With r2SCAN+rVV10, we obtain for alpha-bismuth tantalate a cell volume per atom of 14 Å³/atom. As measured, BiTaO4 (Pnna) has a volume of 13.72 Å³/atom (diffraction).

Calculations on dysprosium vanadate (DyVO4) in I41/amd, No. 141 with rev-vdW-DF2 yield a cell volume per atom of 13 Å³/atom. When it is measured, the volume is 13.42 Å³/atom (diffraction).

With PBEsol, at 300 K with vibrations, on the crystal relaxed again in that, we obtain for rock salt barium selenide in Fm-3m, No. 225 a cell volume per atom of 36 Å³/atom. In experiments on BaSe (Fm-3m), the volume is 35.94 Å³/atom (diffraction).

With PET-OMat (a learned potential that was trained on PBE), at its own relaxed structure and not DFT's, we obtain for yttrium tetraboride (YB4) in P4/mbm, No. 127 a cell volume per atom of 10 Å³/atom. Experimentally, it has a volume of 10.16 Å³/atom (diffraction).

Calculations on Co2TiGa in Fm-3m with HSEsol yield a cell volume per atom of 12 Å³/atom. Experiment gives it a volume of 12.50 Å³/atom (diffraction).

Calculations on YInO3 in P63cm with HSEsol yield a cell volume per atom of 14 Å³/atom. In the lab, it shows a volume of 13.86 Å³/atom (diffraction).

With B3LYP, we obtain for Re3B in Cmcm a cell volume per atom of 13 Å³/atom. Measurements on it find a volume of 12.21 Å³/atom (diffraction).

With BLYP, we obtain for C14 NbMn2 a cell volume per atom of 14 Å³/atom.

With PBE0, we obtain for rock salt thulium arsenide a cell volume per atom of 23 Å³/atom. In experiments on it, the volume is 23.28 Å³/atom (diffraction).

Calculations on RTP (rubidium titanyl phosphate) with optB88-vdW yield a cell volume per atom of 14 Å³/atom. When it is measured, the volume is 14.00 Å³/atom (diffraction).

With r2SCAN+rVV10, we obtain for rutile cobalt(II) fluoride a cell volume per atom of 11 Å³/atom. Experimentally, it has a volume of 11.68 Å³/atom (293 K, diffraction).

With PBE, we obtain for Ba3P3O10Cl in Pca21, No. 29 a cell volume per atom of 17 Å³/atom. As measured, it has a volume of 16.64 Å³/atom (293 K, diffraction).

With SCAN, we obtain for TlSe-type thallium monosulfide a cell volume per atom of 26 Å³/atom. Experimentally, TlS (I4/mcm) has a volume of 25.76 Å³/atom (diffraction).

With r2SCAN+D3, we obtain for LuNiSi3 in Cmmm, No. 65 a cell volume per atom of 15 Å³/atom.

With r2SCAN, we obtain for rock salt ytterbium monoselenide in Fm-3m, No. 225 a cell volume per atom of 24 Å³/atom. Experimentally, YbSe (Fm-3m) has a volume of 26.09 Å³/atom (diffraction).

With r2SCAN+D3, we obtain for InPS4 in I-4 a cell volume per atom of 24 Å³/atom. As measured, InPS4 (I-4) has a volume of 23.87 Å³/atom (diffraction).